Crystal; Symmetry; System; Theory; Remark; Result; experiment
Mg5VO6; C2/m, #12; -; DSH; -; "calculated largest energy gap near the Fermi level 4.978 eV; calculated energy gap between occupied and unoccupied states 4.978 eV; max. atomic spin moment ms 2.452 μB"; -
ZrSn2Se6; -; Sb substituting for Se in a sheet, 1 in 24; HSE06; doubtful; calculated largest energy gap near the Fermi level 0.521 eV; -
Ga3PAs2; Pm, #6; neutral phosphorus self-interstitial (P_i), 24-atom cell; HSE06; -; "calculated largest energy gap near the Fermi level 0.298 eV; calculated energy gap between occupied and unoccupied states 0.000 eV"; -
SrCuInSe3; P21/m, #11; -; HSE06; -; "calculated largest energy gap near the Fermi level 1.096 eV; calculated energy gap between occupied and unoccupied states 1.096 eV"; -
Sr2ZrTiO6; C2/m, #12; -; OFR2; -; "calculated largest energy gap near the Fermi level 2.723 eV; calculated energy gap between occupied and unoccupied states 2.723 eV"; -
ZnSbI; C2/c, #15; indium replacing zinc (InZn), 1 in 10; r2SCAN+D3(BJ); doubtful: the k-mesh, or the interpolation on it, may be too coarse; calculated largest energy gap near the Fermi level 0.671 eV; -
β-bismuth tantalate; -; rhenium replacing tantalum (ReTa) (site 1 of 2), 1 in 4; HSE06; doubtful: the cell isn't fully relaxed; "calculated largest energy gap near the Fermi level 1.210 eV; calculated energy gap between occupied and unoccupied states 1.210 eV; net spin magnetic moment per cell 2 μB; max. atomic spin moment ms 1.008 μB"; undoped BiTaO4 (P-1): band gap 2.77 eV (powder, UV-visible diffuse reflectance)
Pb8Se3Te5; Pmm2, #25; neutral vacant selenium site (VSe) (site 3 of 3), 32-atom cell; HSEsol; -; calculated largest energy gap near the Fermi level 0.484 eV; -
CdAt2; R-3m, #166; neutral vacant cadmium site (VCd) (site 1 of 2), 24-atom cell; HSE06+D3(BJ); -; "calculated largest energy gap near the Fermi level 1.761 eV; calculated energy gap between occupied and unoccupied states 0.000 eV; net spin magnetic moment per cell 2 μB; max. atomic spin moment ms 0.257 μB"; -
Mg2Hg4Se3Te3; P1, #1; neutral vacant mercury site (VHg) (site 3 of 4), 36-atom cell; HSE06; -; "calculated largest energy gap near the Fermi level 0.673 eV; calculated energy gap between occupied and unoccupied states 0.000 eV"; -
zinc aluminate spinel; -; tellurium replacing zinc (TeZn), 1 in 8; PBEsol; doubtful; calculated largest energy gap near the Fermi level 1.929 eV; -
zirconium(IV) nitride; R-3m, #166; oxygen replacing nitrogen (ON) (3-fold site), 1 in 28; PBEsol; -; "calculated largest energy gap near the Fermi level 1.033 eV; calculated energy gap between occupied and unoccupied states 0.000 eV"; "undoped Zr3N4 (cubic Th3P4 type, I-43d): band gap 1.6 eV (direct; spectroscopy combined with theory, soft X-ray spectroscopy)"
tetragonal AuLa2LiO2Te2; No. 115; neutral gold on the tellurium site, periodic cell with 32 atoms; HSE06; doubtful: a missing or small moment may come from starting with too little spin, or none; "calculated largest energy gap near the Fermi level 0.681 eV; calculated energy gap between occupied and unoccupied states 0.000 eV; net spin magnetic moment per cell 0.000 μB; max. atomic spin moment ms 0.000 μB"; -
KAuS3; C2/c, #15; -; r2SCAN; -; "calculated largest energy gap near the Fermi level 2.025 eV; calculated energy gap between occupied and unoccupied states 2.025 eV"; -
LaTl5S4; P-1, #2; neutral oxygen at an interstitial site (O_i), 30-atom cell; HSE06; -; "calculated largest energy gap near the Fermi level 1.625 eV; calculated energy gap between occupied and unoccupied states 1.625 eV"; -
Cd2HgSeTe2; P3m1, #156; antimony replacing selenium (SbSe) (site 1 of 2), 1 in 6; HSE06; -; "calculated largest energy gap near the Fermi level 0.687 eV; calculated energy gap between occupied and unoccupied states 0.000 eV"; -
Hf2Zr2SSe7; P3m1, #156; neutral vacant selenium site (VSe) (site 5 of 7), 48-atom cell; HSE06+D3(BJ); doubtful: the moment doesn't fit the electron count, so bands are partly filled on this k-mesh; "calculated largest energy gap near the Fermi level 0.340 eV; calculated energy gap between occupied and unoccupied states 0.000 eV; net spin magnetic moment per cell 1.5 μB; max. atomic spin moment ms 0.151 μB"; -
Ga2AlP3; Cc, #9; neutral aluminum on the gallium site (AlGa) (site 1 of 2), 48-atom cell; WC; -; "calculated largest energy gap near the Fermi level 1.486 eV; calculated energy gap between occupied and unoccupied states 1.486 eV"; -
AgC4N3; Ima2; Cu substituting for Ag, 1 in 4; DD-r2SCANH; -; "calculated largest energy gap near the Fermi level 5.399 eV; calculated energy gap between occupied and unoccupied states 5.399 eV"; -
W4MoS7Se3; Cm, #8; -; HISS; -; "calculated largest energy gap near the Fermi level 1.677 eV; calculated energy gap between occupied and unoccupied states 1.677 eV"; -
CaPS3; P21/c, #14; carbon replacing phosphorus (CP), 1 in 8; SOGGA; -; "calculated largest energy gap near the Fermi level 2.412 eV; calculated energy gap between occupied and unoccupied states 0.597 eV"; -
InSbSe; -; tellurium replacing antimony (TeSb) (site 2 of 2) in a sheet, 1 in 12; PBEsol; -; "calculated largest energy gap near the Fermi level 1.291 eV; calculated energy gap between occupied and unoccupied states 0.000 eV"; -
BeAg2SiSe4; I-4, #82; manganese replacing silver (MnAg) (site 1 of 2), 25% Mn; r2SCANh; doubtful: the moment doesn't fit the electron count, so bands are partly filled on this k-mesh; "calculated largest energy gap near the Fermi level 1.828 eV; calculated energy gap between occupied and unoccupied states 0.000 eV; net spin magnetic moment per cell 4.25 μB; max. atomic spin moment ms 4.228 μB"; -
Li4Cl3Br; Pm-3m; -; HSE06; -; "calculated largest energy gap near the Fermi level 7.465 eV; calculated energy gap between occupied and unoccupied states 7.465 eV"; -
HfAsO4F; C2/m, #12; neutral vacant fluorine site (VF), 28-atom cell; HSE06; -; "calculated largest energy gap near the Fermi level 3.024 eV; calculated energy gap between occupied and unoccupied states 2.041 eV; net spin magnetic moment per cell 1 μB; max. atomic spin moment ms 0.174 μB"; -
stannite copper zinc silicon selenide; -; -; TM; -; "calculated largest energy gap near the Fermi level 0.604 eV; calculated energy gap between occupied and unoccupied states 0.604 eV"; Cu2ZnSiSe4 (wurtz-stannite, Pmn21): band gap 2.2 eV (indirect, E parallel to c, extrapolated to 0 K)
Ca2PtO4; Pbam, #55; -; HSE06; -; "calculated largest energy gap near the Fermi level 2.861 eV; calculated energy gap between occupied and unoccupied states 2.861 eV"; -
HP-clinoenstatite magnesium metasilicate; -; carbon replacing oxygen (CO) (4-fold site), 4.17% C; DSH; -; "calculated largest energy gap near the Fermi level 5.918 eV; calculated energy gap between occupied and unoccupied states 5.918 eV; net spin magnetic moment per cell 2 μB; max. atomic spin moment ms 0.978 μB"; undoped MgSiO3 (enstatite, Pbca): band gap 8.8 eV (300 K, normal-incidence specular reflectance)
MgCdZn4S6; R3m, #160; indium replacing cadmium (InCd), 1 in 4; WC; doubtful: the moment doesn't fit the electron count, so bands are partly filled on this k-mesh; "calculated largest energy gap near the Fermi level 1.516 eV; calculated energy gap between occupied and unoccupied states 0.000 eV"; -
Sr3CuPtO6; C2/c; In substituting for Pt, 1 in 4; HSE06; "not the ground state; doubtful"; calculated largest energy gap near the Fermi level 1.786 eV; -
Sb3O4Cl; P2/c; -; DD-RSH-CAM; -; "calculated largest energy gap near the Fermi level 4.662 eV; calculated energy gap between occupied and unoccupied states 4.662 eV"; -
PtS4F; P-1, #2; bromine replacing fluorine (BrF), 1 in 4; HSE06+D3(BJ); -; "calculated largest energy gap near the Fermi level 2.522 eV; calculated energy gap between occupied and unoccupied states 2.522 eV"; -